DFT results

| Formula | Space group | Case | Method | Remark | Result | experimental value |
|---|---|---|---|---|---|---|
| MgSc2ZrN4 | I-42m | - | DFT-HSE06 | - | frequency of the lowest Γ-point optical mode (negative values denote imaginary frequencies) 229.5 cm-1 | - |
| SrLa | P-3m1 | lattice parameters set to CaLa values | DFT-r2SCAN | doubtful | ⟨vF⟩ 2.189 10⁵ m/s | - |
| Sc5C3N | P63mc | +4.5% [0001]/[1-100] shear strain | MACE-MPA-0 (machine-learned potential) | - | strain energy Es 6.776 meV/atom; tangential stress 3.163 GPa | - |
| ScInN2 | R3m | - | MACE-MPA-0 (machine-learned potential) | - | bulk modulus 116 GPa | - |
| Pt2RhZn | Pmm2 | - | DFT-PBEsol | - | DOS near EF (about ±0.2 eV) 1.256 states/eV per atom; ⟨vF⟩ 2.554 10⁵ m/s; modulus of rigidity (Hill average) 76.31 GPa; Young's modulus (Voigt–Reuss–Hill average) 206.9 GPa; Drude ħω_p (rms average over x, y and z) 4.905 eV; mean ρ0 × λ over crystal directions 7.427 10⁻¹⁶ Ω m² | - |
| Zn2SSe | P3m1 | at a pressure of 4 GPa | DFT-r2SCAN | - | ΔV/V0 -4.876 % | - |
| AgZn3InS5 | P1 | - | r²SCAN0 | - | calculated lowest direct bandgap 3.429 eV | - |
| Y4AgZn | P4/mmm | - | MACE-MPA-0 (machine-learned potential) | - | frequency of the lowest Γ-point optical mode (negative values denote imaginary frequencies) 55.93 cm-1 | - |
| In3BP3As | R3m | - | DFT-r2SCAN | without LO-TO splitting | top zone-centre optical mode 706 cm-1 | - |
| WMo2Cr | P4/mmm | - | DFT (LDA) | without LO-TO splitting | top zone-centre optical mode 261 cm-1 | - |
| Cs2TaOBr3Cl2 | Fmm2 | - | DFT-PBEsol | doubtful | average electron effective mass 1.39 m_0 | - |
| HfP2 | P6/mmm | - | DFT-HSE06 | - | ΔEf -0.18 eV/atom | - |
| Ti4NiPd | P4/mmm | - | PET-OMat-S (machine-learned potential) | - | bulk modulus 135 GPa | - |
| ZrAgGa | P63/mmc | - | DFT-HSE06 | - | calculated bandgap energy 0.00 eV | - |
| c-BN | - | uniaxial strain ε = +2% along [001] | DFT (LDA) | - | calculated lowest direct bandgap 8.574 eV | BN (hexagonal (layered), P63/mmc): smallest direct gap 6.42 eV (film, 300 K, photocurrent excitation spectroscopy) |
| Cs3Ta2NbO9 | Cmmm | - | DFT-PBEsol | - | average electron effective mass 0.40 m_0 | - |
| Ti2PtPdSi2 | Pmn21 | - | MACE-MPA-0 (machine-learned potential) | - | frequency of the lowest Γ-point optical mode (negative values denote imaginary frequencies) 84.50 cm-1 | - |
| TaNiSi | F-43m | at 5 GPa | DFT-PBEsol | without LO-TO splitting | top zone-centre optical mode 324 cm-1 | - |
| HfMo | Cmme | - | optPBE-vdW | - | DOS near EF (about ±0.2 eV) 1.086 states/eV per atom; ⟨vF⟩ 3.740 10⁵ m/s | - |
| HfTaGaC | P-3m1 | - | DFT-HSE06 | - | bulk modulus 179 GPa | - |
| Ta2CB | P-3m1 | - | DFT (LDA) | - | DOS near EF (about ±0.2 eV) 0.528 states/eV per atom | - |
| CdVO3 | Cmcm | - | DFT (LDA) | - | net magnetization 0.19 Bohr magnetons per atom | CdVO3 (Pnma): net moment 0.2 μB/atom (roughly, at 2 K, by SQUID magnetometry, on a polycrystal) |
| BaMgCu | P4/nmm | lattice parameters set to BaMgAu values | DFT-PBEsol | - | DOS near EF (about ±0.2 eV) 0.799 states/eV per atom | - |
| SnSc4Te7 | P-3m1 | - | r²SCAN+rVV10 | - | D_calc 5.423 g cm⁻³; mean nearest-neighbour distance 2.919 Å; lattice parameter a 4.180 Å; lattice parameter c 24.12 Å; mean bond length between the Sc site and its 6 nearest neighbours 2.951 Å | - |
| Ta4Ti2C3 | P3m1 | - | DFT-r2SCAN | - | D_calc 11.64 g cm⁻³; mean nearest-neighbour distance 2.166 Å; lattice parameter a 3.089 Å; lattice parameter c 14.77 Å; mean bond length between the Ti site and its 3 nearest neighbours 2.147 Å | - |
| MoN2 | P63/mmc | +2.4% uniaxial strain along [1-100], other dimensions held | DFT-PBEsol | - | calculated lowest direct bandgap 1.206 eV | - |
| MoSTe | Cm | - | PET-OMat-S+D3(BJ) (machine-learned potential) | without LO-TO splitting | top zone-centre optical mode 417 cm-1 | - |
| Ca2Mn2Rh2As3P | C2 | - | r²SCAN+rVV10 | - | DOS near EF (about ±0.4 eV) 0.501 states/eV per atom; ΔH_mix relative to CaMnRhP2 (I-4m2) and CaMnRhAs2 (I-4m2) 0.104 meV/atom | - |
| MgSiF6 | Fm-3m | - | optB88-vdW | - | ΔEf -3.40 eV/atom | - |
| NbBiO5 | P4/n | - | DFT-PBEsol | - | volume 13.8 A^3/atom | - |
| L10 VIr | P4/mmm | +5.4% shear strain between [110] and [001] | optB88-vdW | without LO-TO splitting | top zone-centre optical mode 249 cm-1 | - |
| YScO3 | R3c | - | DFT-PBEsol | - | modulus of rigidity (Hill average) 74.46 GPa; Young's modulus (Voigt–Reuss–Hill average) 192.8 GPa; C11 300.9 GPa; C12 148.6 GPa; C13 95.85 GPa | - |